DFT results

Formula, Symmetry, Case, Functional, Remark, Volume [Å³/atom], measured
Sn2PbSi, I-42d, -, r2SCAN, -, 32, -
Ca3At2I4, P-1, -, rVV10, -, 41, -
V2W2O11, R-3m, -, MACE-MPA-0+D3(BJ) (machine-learned potential), -, 15, -
NbWTa2Si4, Pmm2, -, PBEsol, doubtful: it relaxed to a cell whose proportions differ from the given one's by over 8%, 15, -
Sc2CoRu2Ir, C2/m, -, PBEsol, -, 15, -
Ge2Si, I41/amd, "biaxial ε∥ = -1%, (110) plane", PET-MAD-S 1.6 (machine-learned potential), -, 22, -
ZnTe, F-43m, -, OFR2, -, 28, volume 28.22 Å³/atom (diffraction)
MgScNO, P4/mmm, [001] axis strained uniaxially by -2.4%, r2SCAN, -, 10, -
AgHg2AlSe3S, Cm, -, HSE06, -, 26, -
CSi3, R3m, -, r2SCAN, -, 15, -
ZnAlBO4, I-4, "biaxial ε∥ = +0.8%, (001) plane", LDA, -, 10, -
strontium aluminum niobate, Fm-3m, [110] axis strained uniaxially by +0.8%, PET-OMat-S (machine-learned potential), -, 12, -